First-principles data

We ran rVV10 on iron bromide (FeBr4) in I-42m, No. 121 and found that its mean atomic volume is 29.8 Å^3/atom.
We ran r²SCAN+D3(BJ) on C2Br3N in Cmc21 (at 3 GPa) and found that its mean atomic volume is 19.8 Å^3/atom.
When Ni3Cu7 intermetallic in C2/m, No. 12 (+1% equibiaxial strain in (010)) is calculated with r2SCAN, the mean atomic volume is 11.2 Å^3/atom.
We ran r²SCAN+D3(BJ) on Mo3S2Te4 in P3m1, No. 156 (under 4.5 GPa pressure) and found that its mean atomic volume is 21.4 Å^3/atom.
We ran r2SCAN on BaZnPb6 intermetallic in P4/mmm, No. 123 and found that its mean atomic volume is 33.4 Å^3/atom.
We ran PBEsol on Cd3Hg2S3Te2 in I-4m2, No. 119 (uniaxially strained by -1.2% along [001]) and found that its mean atomic volume is 28.5 Å^3/atom.
When SO2 in Aea2, No. 41 (under 0.5 GPa pressure) is calculated with r²SCAN+D3(BJ), the mean atomic volume is 16.3 Å^3/atom. Experimentally, SO2 (Aea2) at ambient pressure has a volume of 18.45 Å³/atom (143 K, diffraction).
We ran SevenNet-l3i5 (machine-learned potential) on Pd2Pb intermetallic in P63/mmc, No. 194 (-1% equibiaxial strain in (0001)) and found that its mean atomic volume is 18.4 Å^3/atom.
We ran HSE06+D3(BJ) on C3H6S in P21/c and found that its mean atomic volume is 10.3 Å^3/atom.
We ran r2SCAN on Pb2SnTiO6 in Fm-3m and found that its mean atomic volume is 12.9 Å^3/atom.
We ran SevenNet-0 (machine-learned potential) on SrIr3Ga2 intermetallic in P6/mmm, No. 191 and found that its mean atomic volume is 18.5 Å^3/atom.
We ran r2SCAN on FeNiF6 in R-3 (at 2 GPa) and found that its mean atomic volume is 11.0 Å^3/atom.
When Ru2As3P in Pm, No. 6 (-2.4% equibiaxial strain in (001)) is calculated with r2SCAN, the mean atomic volume is 15.7 Å^3/atom.
We ran SCAN+rVV10 on C5H7N11O6 in P-1 (at 4 GPa) and found that its mean atomic volume is 8.3 Å^3/atom. When C5H7N11O6 (P-1) at ambient pressure is measured, the volume is 9.97 Å³/atom (150 K, diffraction).
We ran r2SCAN on MnCuZn6 intermetallic in Fm-3m, No. 225 (remark: not the ground state) and found that its mean atomic volume is 13.6 Å^3/atom.
When La2Au6Al intermetallic in P-3m1, No. 164 (uniaxially strained by -0.8% along [0001]) is calculated with MACE-MPA-0 (machine-learned potential), the mean atomic volume is 22.2 Å^3/atom.
We ran r2SCAN on magnesium manganese oxide (Mg7MnO8) in P4/mmm, No. 123 (uniaxially strained by -1% along [110]) and found that its mean atomic volume is 9.4 Å^3/atom.
When Li8Pb intermetallic in I4/mmm, No. 139 is calculated with r2SCAN, the mean atomic volume is 20.1 Å^3/atom.
We ran PBEsol on PdNi2Sn in P4/mmm and found that its mean atomic volume is 13.6 Å^3/atom.
When Hf2NiAl3 in R-3m is calculated with HSE06, the mean atomic volume is 16.2 Å^3/atom.
We ran PBEsol on strontium indium oxide (SrIn2O4) in Ama2, No. 40 (+0.75% equibiaxial strain in (001)) and found that its mean atomic volume is 17.5 Å^3/atom. Experiment gives unstrained SrIn2O4 (Pnma) a volume of 13.10 Å³/atom (diffraction).
We ran PET-OMat-S (machine-learned potential) on Ag5Ni3 in Amm2 and found that its mean atomic volume is 15.1 Å^3/atom.
We ran PBEsol on magnesium zinc oxide (MgZnO2) in Pm, No. 6 and found that its mean atomic volume is 11.9 Å^3/atom.
When barium calcium hafnium oxide (BaCaHf2O6) in Fm-3m, No. 225 is calculated with MS1, the mean atomic volume is 14.0 Å^3/atom.
We ran r2SCAN on Pd3In4 intermetallic in C2/m, No. 12 and found that its mean atomic volume is 20.7 Å^3/atom.
When copper silicide (Cu4Si) in I4/m, No. 87 (uniaxially strained by +0.5% along [110]) is calculated with PBEsol, the mean atomic volume is 11.5 Å^3/atom.
When Nb2VCr2N5 in R3m is calculated with PBEsol, the mean atomic volume is 9.3 Å^3/atom.
We ran HSE06 on NaLiHgTe2 in I-4m2 and found that its mean atomic volume is 29.3 Å^3/atom.
When C4H5AsO4S in P-1, No. 2 is calculated with rVV10, the mean atomic volume is 11.9 Å^3/atom.
We ran r2SCAN on silver aluminum selenide (AgAlSe2) in P-4m2, No. 115 and found that its mean atomic volume is 24.5 Å^3/atom. When AgAlSe2 (I-42d) is measured, the volume is 23.83 Å³/atom (diffraction).
We ran PET-OMat-S (machine-learned potential) on iridium rhodium germanide (IrRhGe4) in P4/mmm, No. 123 and found that its mean atomic volume is 17.8 Å^3/atom.
When zirconium tantalum tin sulfide (ZrTaSnS6) in Cm, No. 8 is calculated with optB88-vdW, the mean atomic volume is 22.4 Å^3/atom.